DFT-r2SCAN gives AgTlTe2 (C2/m, No. 12) a volume of 28.4 Å³/atom. When AgTlTe2 (I-4m2) is measured, the volume is 29.23 Å³/atom (diffraction).
DFT-PBEsol predicts that AlB2-type scandium diboride (P6/mmm, No. 191) (under uniaxial strain of +1.5% in the [0001] direction) has a calculated band gap of 0.00 eV. Measurements on unstrained ScB2 (P6/mmm) find a band gap of 0 eV (a metal, no gap).